First-principles data

Task: estimate the PET-MAD-S 1.6 (machine-learned potential) result for the point defect Bi_Mg in MgO₄Zn₃ (#156) (1 in 4).
Answer: ΔE_sub 5.8 eV

Task: estimate the PW91 result for cubic barium tin oxide (#221).
Answer: longitudinal wave velocity of the polycrystalline aggregate 6.098 km/s, polycrystalline shear wave velocity 3.618 km/s and Debye temperature from elastic wave velocities 489.2 K
Measurements on it find a longitudinal speed of sound of 6373 m/s (cubic, ceramic, ultrasonic pulse-echo), a transverse speed of sound of 3.814 km/s (polycrystal, 95% dense, ultrasonic pulse-echo) and a Debye temperature of 522 K (cubic, ceramic, from elastic constants, about 95% dense, ultrasonic pulse-echo).